{"formula": "gadolinium orthoferrite (FeGdO3)", "expt.": "formation enthalpy = -1370 kJ/mol (compiled experimental thermochemistry)", "xc": "PBEsol", "E_form [eV per atom]": -2.45}
{"formula": "monoclinic Pt5Se4", "sg": "P21/c, no. 14", "expt.": "volume = 18.35 Å³/atom (diffraction)", "xc": "PBE", "volume per atom [Å^3/atom]": 19.2}